Crystal; Symmetry; experiment; Method; Remark; Result
Au2 K2 S4 Sn1; P-1, No. 2; -; HSEsol; -; "unit-cell edge length a 7.306 Å; length of lattice vector b 8.199 Å; c lattice constant 9.135 Å; α 72.18 degrees; angle β between lattice vectors a and c 82.61 degrees; angle between the a and b axes 68.86 degrees"
Ti3GeC2 MAX phase; -; highest zone-centre phonon = 664 cm⁻¹ (highest Raman-active mode, A1g, Raman spectroscopy); B3LYP; without LO-TO splitting; top zone-centre optical mode 675 1/cm
CsSCN; Pnma; -; r²SCAN+rVV10; -; computed minimum vertical gap between the valence and conduction bands 4.65 eV
cubic double perovskite barium magnesium tungstate; -; volume = 13.32 Å³/atom (diffraction); AM05; -; V/N 13 A^3/atom
cubic SrF2; Fm-3m; highest zone-centre phonon = 383 cm⁻¹ (fluorite, 300 K); DFT-HSE06; without LO-TO splitting; top zone-centre optical mode 280 1/cm
Br5 Rb1 Sn2; I4/mcm, No. 140; -; AM05; -; V/N 34 A^3/atom
chalcopyrite zinc tin arsenide; -; transverse speed of sound = 2.49 km/s, Debye temperature = 271 K (chalcopyrite, calorimetric, 0 K value, low-temperature specific heat); r²SCAN+D4; -; "longitudinal sound speed cl 4.50 km s⁻¹; shear sound velocity 2.55 km s⁻¹; characteristic Debye temperature Θ 286 K"
In4Se3 (tetraindium triselenide); Pnnm, No. 58; -; r²SCAN+rVV10; -; V/N 28 A^3/atom